Within PBE+U, GdIn3Ga6Al [R-3c] is found to have a largest spin moment on one atom of 6.950 μB.

Measurements on Ga3AlN4 (alloy, P63mc) find a band gap of 3.95 eV (film, 106 nm, 300 K, spectroscopic ellipsometry). Ga3AlN4 [Cm, #8] was studied in HSE06@PBE, where its computed band gap equals 3.73 eV.

Ti [P6/mmm, #191] (under 12 GPa pressure) was studied in PBEsol, where its density of states within about 0.2 eV of the Fermi level equals 0.932 states/eV per atom.

LiMg6MnO8 [P4/mmm, #123] was studied in PBE (remark: doubtful: the average over energy may be far from the value at the Fermi level itself, and can even change the other way), where its spin polarisation near the Fermi level equals 80.57 %.